According to DFT-PBE, SnHfSi2O8 (Cmmm, #65) has a mass density of 6.456 g/cm3, a ⟨dNN⟩ of 1.857 Å, a lattice constant a of 6.385 Å, a lattice constant b of 6.538 Å, a unit cell dimension c of 5.932 Å and a ⟨dNN⟩ (Hf site, 6-fold coordination) of 2.066 Å.

At the DFT-r2SCAN level, Hf3WGe3Si5 (P2) shows a mass density of 9.411 g/cm3, a ⟨dNN⟩ of 2.614 Å, a lattice constant a of 4.990 Å, a lattice constant b of 8.613 Å, a unit cell dimension c of 5.076 Å and a lattice parameter β (conventional cell) of 119.4 degrees.

At the DFT-PBEsol level, GePb4C4Sn (Imm2, #44) shows a mass density of 8.772 g/cm3, a ⟨dNN⟩ of 2.317 Å, a lattice constant a of 3.758 Å, a lattice constant b of 3.767 Å, a unit cell dimension c of 28.57 Å and an avg. 1NN shell distance (Pb site) of 2.303 Å.

At the DFT-PBEsol level, Ga6Se7 (P21/m) shows a mass density of 5.870 g/cm3, a ⟨dNN⟩ of 2.538 Å, a lattice constant a of 8.781 Å, a lattice constant b of 3.826 Å, a unit cell dimension c of 16.60 Å and a lattice parameter β (conventional cell) of 99.81 degrees.

At the DFT-PBE level, B1 potassium fluoride shows a mass density of 2.422 g/cm3, a ⟨dNN⟩ of 2.711 Å, a lattice constant a of 5.422 Å and a ⟨dNN⟩ (K site, 6-fold coordination) of 2.711 Å. Experimentally, it has a density of 2.48 g/cm³ (cubic, 298 K) and a = 5.35 Å (experimental value quoted from Bührer).

At the PBE+D3(BJ) level, NbWS2Se2 (P3m1, #156) shows a mass density of 7.214 g/cm3, a ⟨dNN⟩ of 2.477 Å, a lattice constant a of 3.284 Å, a unit cell dimension c of 12.29 Å and a ⟨dNN⟩ (Nb site, 6-fold coordination) of 2.513 Å.

At the DFT-PBEsol level, Sc2InAlN4 (P4/mmm) shows a mass density of 5.435 g/cm3, a ⟨dNN⟩ of 2.104 Å, a lattice constant a of 3.144 Å, a unit cell dimension c of 8.895 Å and a ⟨dNN⟩ (In site, 6-fold coordination) of 2.289 Å.

At the DFT-PBEsol level, half-Heusler LuNiBi shows a mass density of 11.73 g/cm3, a ⟨dNN⟩ of 2.730 Å, a lattice constant a of 6.304 Å and a ⟨dNN⟩ (Bi site, 4-fold coordination) of 2.730 Å. In experiments on it, a = 6.335 Å (polycrystal, powder X-ray diffraction).

At the PBE+D3(BJ) level, TaSnS2Se2 (P3m1) shows a mass density of 6.722 g/cm3, a ⟨dNN⟩ of 2.582 Å, a lattice constant a of 3.497 Å, a unit cell dimension c of 12.17 Å and a ⟨dNN⟩ (Sn site, 6-fold coordination) of 2.647 Å.

According to DFT-PBEsol, cesium lead bromide (CsPbBr3) (Amm2, #38) has a mass density of 4.905 g/cm3, a ⟨dNN⟩ of 3.107 Å, a lattice constant a of 5.976 Å, a lattice constant b of 11.46 Å, a unit cell dimension c of 11.46 Å and a d_min(Pb–any atom) of 2.963 Å. Measurements on CsPbBr3 (orthorhombic, Pnma) find a density of 4.87 g/cm³ (300 K).

At the DFT-r2SCAN level, CoV2RuO6 (R3) (remark: doubtful) shows a mass density of 5.979 g/cm3, a ⟨dNN⟩ of 1.934 Å, a lattice constant a of 4.930 Å, a unit cell dimension c of 14.17 Å and a ⟨dNN⟩ (Co site, 6-fold coordination) of 2.048 Å.

According to DFT-PBEsol, Ga5Al3N8 (P1, #1) has a mass density of 5.099 g/cm3, a ⟨dNN⟩ of 1.909 Å, a lattice constant a of 6.012 Å, a lattice constant b of 6.012 Å and a unit cell dimension c of 6.307 Å.

According to DFT-PBEsol, ZrV3Si2Ge2 (Pm, #6) has a mass density of 6.310 g/cm3, a ⟨dNN⟩ of 2.475 Å, a lattice constant a of 4.972 Å, a lattice constant b of 3.650 Å, a unit cell dimension c of 6.888 Å and a lattice parameter β (conventional cell) of 110.3 degrees.

At the DFT-r2SCAN level, Ti3Mo4 (C2/m) shows a mass density of 7.879 g/cm3, a ⟨dNN⟩ of 2.669 Å, a lattice constant a of 10.05 Å, a lattice constant b of 3.152 Å, a unit cell dimension c of 7.094 Å and a lattice parameter β (conventional cell) of 98.58 degrees.

According to DFT-PBEsol, SnZr2GeO8 (P-4m2, #115) has a mass density of 6.324 g/cm3, a ⟨dNN⟩ of 2.001 Å, a lattice constant a of 3.511 Å, a unit cell dimension c of 10.69 Å and a ⟨dNN⟩ (Sn site, 4-fold coordination) of 2.023 Å.

At the rev-vdW-DF2 level, B2NAs (P-6m2, #187) shows a mass density of 3.407 g/cm3, a ⟨dNN⟩ of 1.757 Å, a lattice constant a of 3.044 Å and a ⟨dNN⟩ (As site, 3-fold coordination) of 1.757 Å.

According to DFT-r2SCAN, Cd3P2 (Pn-3m) has a mass density of 5.561 g/cm3, a ⟨dNN⟩ of 2.685 Å, a lattice constant a of 6.200 Å and a ⟨dNN⟩ (Cd site, 4-fold coordination) of 2.685 Å. Experiment gives it a = 6.06 Å (diffraction). Experiment gives Cd3P2 (tetragonal Zn3P2 type, P42/nmc) a density of 5.6 g/cm³ (X-ray).

According to DFT-PBE, TiZrC2 (R-3m, #166) has a mass density of 5.816 g/cm3, a ⟨dNN⟩ of 2.244 Å, a lattice constant a of 3.212 Å, a unit cell dimension c of 15.64 Å and a ⟨dNN⟩ (Ti site, 6-fold coordination) of 2.220 Å.

At the rev-vdW-DF2 level, SnGeO2 (Pmn21) shows a mass density of 5.110 g/cm3, a ⟨dNN⟩ of 2.020 Å, a lattice constant a of 3.237 Å, a lattice constant b of 9.864 Å, a unit cell dimension c of 4.546 Å and a ⟨dNN⟩ (O site, 3-fold coordination) of 2.057 Å.

At the DFT-PBE level, Li16Ta2N8O (R-3, #148) shows a mass density of 3.795 g/cm3, a ⟨dNN⟩ of 2.010 Å, a lattice constant a of 5.980 Å, a unit cell dimension c of 25.47 Å and a ⟨dNN⟩ (Ta site, 4-fold coordination) of 1.967 Å.

According to DFT-r2SCAN, Cd4TeSeS2 (Cm) has a mass density of 5.232 g/cm3, a ⟨dNN⟩ of 2.604 Å, a lattice constant a of 15.96 Å, a lattice constant b of 4.337 Å, a unit cell dimension c of 7.474 Å and a lattice parameter β (conventional cell) of 117.9 degrees.

At the DFT-r2SCAN level, GeSn4C (P3m1, #156) shows a mass density of 5.664 g/cm3, a ⟨dNN⟩ of 2.501 Å, a lattice constant a of 4.208 Å, a unit cell dimension c of 10.70 Å and an avg. 1NN shell distance (Sn site) of 2.711 Å.

At the DFT-PBEsol level, silver gallium sulfide (AgGaS2) (Ama2, #40) shows a mass density of 4.683 g/cm3, a ⟨dNN⟩ of 2.328 Å, a lattice constant a of 7.915 Å, a lattice constant b of 7.984 Å, a unit cell dimension c of 10.85 Å and a ⟨dNN⟩ (S site, 4-fold coordination) of 2.411 Å. When AgGaS2 (chalcopyrite, I-42d) is measured, the density is 4.72 g/cm³ (X-ray).

At the DFT-r2SCAN level, Pb3Si (R3m) shows a mass density of 7.548 g/cm3, a ⟨dNN⟩ of 2.767 Å, a lattice constant a of 4.606 Å, a unit cell dimension c of 23.33 Å and a ⟨dNN⟩ (Pb site, 4-fold coordination) of 2.896 Å.

According to DFT-PBE, Be3ZnSe4 (P-43m, #215) has a mass density of 4.493 g/cm3, a ⟨dNN⟩ of 2.288 Å, a lattice constant a of 5.324 Å and a ⟨dNN⟩ (Be site, 4-fold coordination) of 2.268 Å.

According to DFT-PBEsol, NiTi (I4/mmm, #139) has a mass density of 6.788 g/cm3, a ⟨dNN⟩ of 2.478 Å, a lattice constant a of 6.120 Å, a unit cell dimension c of 11.14 Å and a d_min(Ni–any atom) of 2.421 Å. Experimentally, NiTi (high-temperature phase, Pm-3m) has a density of 6.45 g/cm³ (Nitinol, near-equiatomic).

According to DFT-PBEsol, InAlO3 (R3, #146) has a mass density of 5.803 g/cm3, a ⟨dNN⟩ of 1.956 Å, a lattice constant a of 5.254 Å, a unit cell dimension c of 13.63 Å and a ⟨dNN⟩ (In site, 6-fold coordination) of 2.201 Å.

At the DFT-PBEsol level, NiBe3 (Pm-3m, #221) shows a mass density of 4.279 g/cm3, a ⟨dNN⟩ of 2.274 Å, a lattice constant a of 3.216 Å and a ⟨dNN⟩ (Be site, 12-fold coordination) of 2.274 Å.

At the DFT-r2SCAN level, GeTi3O8 (P312) shows a mass density of 2.071 g/cm3, a ⟨dNN⟩ of 1.774 Å, a unit cell dimension c of 19.06 Å and a ⟨dNN⟩ (Ti site, 4-fold coordination) of 1.804 Å.

According to DFT-PBE, Mg2ScV (Pmmm) (spins alternating (010) planes) has a mass density of 2.907 g/cm3 and a ⟨dNN⟩ of 2.925 Å.

At the DFT-PBE level, WPb2 (P6422, #181) shows a mass density of 14.54 g/cm3, a ⟨dNN⟩ of 2.994 Å, a lattice constant a of 5.570 Å, a unit cell dimension c of 7.627 Å and a ⟨dNN⟩ (Pb site, 10-fold coordination) of 3.136 Å.

At the DFT-PBEsol level, La2Co2I (P-6m2, #187) shows a mass density of 7.186 g/cm3, a ⟨dNN⟩ of 2.786 Å, a lattice constant a of 3.971 Å, a unit cell dimension c of 8.841 Å and a ⟨dNN⟩ (Co site, 3-fold coordination) of 2.293 Å.